DFT results

Compound & Symmetry & Case & Method & Remark & Result & experiment \\
\hline
Ti4MgSiC2 & P-6m2 & - & PET-OMAD-S (machine-learned potential) & - & stiffness matrix element C44 54.91 GPa; ν_VRH 0.238; longitudinal wave velocity of the polycrystalline aggregate 7.240 km/s; polycrystalline transverse sound velocity 4.243 km/s; θ_D from the mean sound velocity 584.4 K & - \\
HfSc2Ba3O9 & #164 & (0001) plane strained biaxially by -0.5% & r2SCAN & - & cell length a 5.880 Å; cell length c 7.282 Å; mass per unit volume 6.278 g/cm³; mean distance to the closest neighbouring atom 2.247 Å; smallest first-neighbour distance of scandium 2.093 Å; maximum first-shell bond length around scandium 2.104 Å & - \\
MgCo2RhSc4 & #166 & - & PET-OMat-S (machine-learned potential) & - & lowest ω_opt(Γ) (< 0 if imaginary) 112.8 cm-1 & - \\
PtN2O2 & #166 & -1.2% strain applied along the [1-100] axis & HSE06+D3(BJ) & - & photon energy at which the absorption coefficient reaches 10 μm⁻¹ 3.939 eV; optical reflectivity at a wavelength of 589 nm 14.33 %; RI at 589 nm 2.218; optical extinction coefficient at a wavelength of 589 nm 0.000; RI at 193 nm 1.677; optical extinction coefficient at a wavelength of 193 nm 1.615 & - \\
Cu3SrBaO5 & #12 & C2/m site ordering, fraction of unlike pairs = 80% & PBEsol & - & volume 13.9 Å^3/atom & - \\
Hf2TiWAlN5 & #44 & - & r2SCAN & - & cell length a 3.031 Å; lattice parameter b 4.362 Å; cell length c 15.53 Å; mass per unit volume 11.09 g/cm³; mean distance to the closest neighbouring atom 2.117 Å; smallest first-neighbour distance of hafnium 2.148 Å & - \\
CsCl-type SrSe & #221 & - & MS-B86bl & - & volume 28.5 Å^3/atom & SrSe (Fm-3m): volume 30.23 Å³/atom (diffraction) \\
Ta2Ru2C3 & #12 & same cell size and shape as Cr2Ta2C3 & r2SCAN & - & θ_D from the mean sound velocity 500.3 K & - \\
CsYbS2 & P63/mmc & - & HSE06 & - & volume 27.8 Å^3/atom & - \\
SrZnSn & P-6m2 & - & LDA & - & computed VBM–CBM gap 0.00 eV & - \\
InPdF6 & #12 & - & rev-vdW-DF2 & doubtful: the average over energy may be far from the value at the Fermi level itself, and can even change the other way & density of states within about 0.2 eV of the Fermi energy 0.635 states/eV per atom & - \\
SnPdCuAg & #47 & - & r2SCAN+rVV10 & - & density of states within about 0.2 eV of the Fermi energy 0.338 states/eV per atom; average electron speed at the Fermi level 9.526 10⁵ m/s & - \\
Nb6PbS16 & #38 & - & SCAN+rVV10 & - & computed VBM–CBM gap 0.00 eV & - \\
RhPdMg4 & #65 & - & PBEsol & - & volume 17.3 Å^3/atom & - \\
NiCr4InSe8 & #216 & +0.75% strain applied along the [001] axis & PBEsol & doubtful & magnetic moment per atom 0.78 Bohr magnetons per atom & - \\
GaNi2Co2Sb & #187 & - & r2SCAN & - & density of states within about 0.2 eV of the Fermi energy 0.882 states/eV per atom & - \\